Computed values

sodium nickel fluoride (NaNiF<sub>4</sub>) (P2<sub>1</sub>/c) was studied in r2SCAN+U (remark: the magnetic order is undecided), where its largest atomic magnetic moment equals 0.97 μ_B, its μ<sub>0M</sub> equals 0.16 T and its lowest energy among non-FM spin configurations, referenced to FM equals 0.0 meV per magnetic atom.

NaMgSCl7 (R3) was studied in diffusion Monte Carlo on cohesion (with LDA's fixed nodes), where its cohesive energy E<sub>coh</sub> from diffusion quantum Monte Carlo equals 2.57 eV per atom.

Within r²SCAN, B2 IrAl (Pm-3m) is found to have a B<sub>0</sub> of 252 GPa.

Within r²SCAN, intermetallic Li<sub>3</sub>YBi<sub>2</sub> (I-42d) is found to have a cell volume per atom of 27.9 Å3/atom.

Within r2SCAN+D4, 2H-NbS<sub>2</sub> (P6<sub>3</sub>/mmc) is found to have an E<sub>form</sub> of -1.24 eV per atom. Measurements on NbS2 (phase not stated) find a formation enthalpy of -356 kJ/mol (298.15 K).

Within r²SCAN, K2PtP2 (Cmcm) is found to have a crystal density of 4.08 g cm⁻³, an atomization energy per atom of 3.25 eV per atom and a N(E<sub>F</sub>) of 0.377 per eV per atom.

Within r2SCAN+U, iron aluminum oxide (FeAl<sub>3</sub>O<sub>6</sub>) (R3) is found to have a largest atomic magnetic moment of 3.94 μ_B, a μ<sub>0M</sub> of 0.00 T and a lowest energy among non-FM spin configurations, referenced to FM of -84 meV per magnetic atom.

Within r²SCAN, HgPdV2S4 (C2/m) is found to have a cell volume per atom of 18.7 Å3/atom.

CeFeCoB6 (Imm2) was studied in r²SCAN, where its cell volume per atom equals 9.0 Å3/atom.

K2AgCuO4 (Immm) was studied in r²SCAN, where its B<sub>0</sub> equals 36 GPa.

Within r²SCAN, dysprosium silver arsenide (DyAgAs<sub>2</sub>) (P4/nmm) is found to have a crystal density of 8.57 g cm⁻³, a decomposition energy ΔE<sub>d</sub> (compound minus competing phases) of 48 meV atom⁻¹ and a N(E<sub>F</sub>) of 0.18 per eV per atom.

Within r2SCAN+rVV10, mercury gold sulfide (Hg<sub>3</sub>Au<sub>2</sub>S<sub>4</sub>) (Ccce) is found to have a cell volume per atom of 25.1 Å3/atom.

manganese chromium osmium oxide (Mn<sub>2</sub>CrOsO<sub>6</sub>) (R3) was studied in r2SCAN+U, where its crystal density equals 7.00 g cm⁻³ and its decomposition energy ΔE<sub>d</sub> (compound minus competing phases) equals 56 meV atom⁻¹.

Gd2AlSi2 (Immm) was studied in r²SCAN, where its B<sub>0</sub> equals 88 GPa.

calcium lutetium copper sulfide (CaLuCuS<sub>3</sub>) (Cmcm) was studied in DD-r2SCANH with spin-orbit coupling, where its calculated energy gap equals 2.50 eV.

NH<sub>4</sub>WCl<sub>4</sub> (C2) was studied in r2SCAN+rVV10, where its E<sub>form</sub> equals -0.81 eV per atom.

Within GGA-PBE, sodium silver oxide (Na<sub>3</sub>AgO<sub>2</sub>) (Ibam) is found to have a cell volume per atom of 15.2 Å3/atom. Measurements on it find a volume of 14.68 Å³/atom (diffraction).

Within GLLB-SC, iridium vanadium oxide (IrVO<sub>4</sub>) (P2<sub>1</sub>) is found to have a calculated difference between the direct and fundamental band gaps (GLLB-SC) of 0.06 eV.

silver gadolinium copper iodide (AgGdCuI<sub>5</sub>) (Cc) was studied in r²SCAN, where its calculated energy gap equals 1.57 eV.

CaMnO3 (Pnma) was studied in LDA, where its crystal density equals 4.88 g cm⁻³.

intermetallic Ce<sub>2</sub>MgNi<sub>2</sub> (P4/mbm) was studied in r²SCAN, where its cell volume per atom equals 20.4 Å3/atom.

Within r²SCAN, potassium gallium oxide (KGa<sub>3</sub>O<sub>5</sub>) (R32) is found to have a crystal density of 5.41 g cm⁻³, a decomposition energy ΔE<sub>d</sub> (compound minus competing phases) of 25 meV atom⁻¹ and an atomization energy per atom of 4.67 eV per atom.

Within r²SCAN, yttrium bismuth thorium oxide (YBiThO<sub>6</sub>) (P1) is found to have an E<sub>form</sub> of -2.75 eV per atom.

Within r²SCAN, iron cobalt phosphide (FeCoP) (P4/nmm) is found to have a r²SCAN-calculated μ_0M_s of 0.00 T.